Simulation summary

orthorhombic Nb7MoN8 in No. 25, biaxially strained by -1.6% in the (010) plane by DFT-PBE → DOS near E_F (about ±0.4 eV) 0.201 states/eV per atom, strain energy per atom 12.29 meV/atom, mean in-plane normal stress in the tension-positive convention -11.73 GPa
wurtzite CdS in P63mc, -0.8% biaxial strain in the (0001) plane by DFT-HSE06 → calculated smallest direct gap 1.920 eV; vs experimental value: unstrained CdS (P63mc): band gap = 2.58 eV (at 1.3 K)
monoclinic Sn2GeSb in No. 8 by DFT-PBEsol → volumetric mass density 7.153 g cm⁻³, ⟨d_NN⟩ 2.820 Å, unit-cell edge length a 6.379 Å, cell length b 5.756 Å, cell parameter along the c axis 6.263 Å, β (conventional cell) 119.3 °
tetragonal Mn3Ru3In2C2 in No. 99, +1.2% [001]/[110] shear strain by DFT-PBEsol → DOS near E_F (about ±0.2 eV) 0.648 states/eV per atom, spin polarisation of the electronic states near the Fermi level -20.78 %, largest single-site spin moment (m_max) 2.541 μ_B, strain energy per atom 0.507 meV/atom, shear stress σ_s 1.120 GPa
orthorhombic ZrNbSiGe in No. 25, P = 12 GPa by DFT (LDA) → unit-cell edge length a 3.665 Å, cell length b 7.386 Å, cell parameter along the c axis 4.613 Å, volumetric mass density 7.574 g cm⁻³, ⟨d_NN⟩ 2.597 Å, minimum first-shell distance around Ge 2.591 Å
tetragonal ordered Zr0.75Ti0.25O2 in No. 121 by DFT-PBEsol → volume per atom 11.0 Å³/atom
tetragonal ordered AlP0.8As0.2 in No. 82 by DFT-r2SCAN → unit-cell edge length a 8.714 Å, cell parameter along the c axis 5.512 Å, volumetric mass density 2.648 g cm⁻³, ⟨d_NN⟩ 2.378 Å, minimum first-shell distance around Al 2.370 Å, longest Al–X distance (X = first-shell neighbor) 2.443 Å
hexagonal SnC in No. 186 by DFT-PBE → calculated electronic band gap 0.71 eV
SnSe, 2D sheet, in-plane strain: -2%, biaxial by DFT-r2SCAN (remark: doubtful: it relaxed to a cell whose proportions differ from the given one's by over 8%) → E_vac − E_CBM 3.28 eV
double perovskite Ba2CaTeO6, P = 12 GPa by r2SCAN+SOC → volume per atom 13.7 Å³/atom
orthorhombic Ti2MoCN2 in No. 44 by DFT (LDA) → DOS near E_F (about ±0.2 eV) 0.413 states/eV per atom
orthorhombic PbHg4Se5 in No. 44 by vdW-DF2 (remark: doubtful: it includes the strain energy of another functional's geometry) → formation energy from the elements -0.12 eV/atom
hexagonal AgHgIn6 in No. 187, biaxially strained by -1.5% in the (0001) plane by PET-MAD-S 1.6 (machine-learned potential) (remark: doubtful: it relaxed to a cell whose proportions differ from the given one's by over 8%) → volume per atom 24.2 Å³/atom
VS2, 2D sheet, using the NbS2 cell parameters by DFT-PBE → largest single-site spin moment (m_max) 0.970 μ_B
cubic GeI4 in No. 215 by rev-vdW-DF2 → frequency of the lowest Γ-point optical mode (negative values denote imaginary frequencies) 43.97 1/cm
trigonal Ge3SSe2 in No. 164 by DFT-PBEsol → elastic stiffness c44 72.20 GPa, Poisson's ratio (Hill) 0.203, polycrystalline longitudinal elastic wave velocity v_l 4.979 km/s, polycrystalline shear wave velocity 3.040 km/s, Θ_D (elastic) 364.3 K